Calculated properties

wurtzite H4NF, -1% biaxial strain in the (0001) plane
functional: DFT-LDA
conduction-band effective mass: 0.62 m0

TiTaGe2 (P4/mmm)
functional: SCAN
remark: doubtful: it includes the strain energy of another functional's geometry
formation enthalpy: -0.22 eV atom⁻¹

CsLuSeTe (Pmm2)
functional: HSE06@PBE
theoretical minimum direct band gap: 2.252 eV

RhPt (R-3m), -1.6% biaxial strain in the (0001) plane
functional: r2SCAN meta-GGA
density of states N(E) averaged over approximately EF ± 0.2 eV: 1.623 states/eV per atom
average vF: 4.424 10⁵ m/s
average in-plane normal stress (+ tensile, − compressive): -7.728 GPa

CuPt-type InGaP2, +1.5% biaxial strain in the (0001) plane, other dimensions held
functional: GFN1-xTB (tight binding)
remark: without LO-TO splitting
highest-frequency Γ mode without LO–TO splitting: 330 cm⁻¹
experiment: unstrained InGaP2 (alloy, F-43m): highest zone-centre phonon 372 cm⁻¹ (infrared transmission)

PbSiGe2 (R3m)
functional: r2SCAN meta-GGA
atomic volume: 26.3 Å3/atom

WMoSi4 (P2), -0.8% biaxial strain in the (010) plane
functional: SevenNet-0 (machine-learned potential)
ΔE vs. the undeformed cell: 1.233 meV per atom
average in-plane normal stress (+ tensile, − compressive): -1.803 GPa

CdIn2SnO6 (P-6m2)
functional: WC
theoretical Eg: 0.00 eV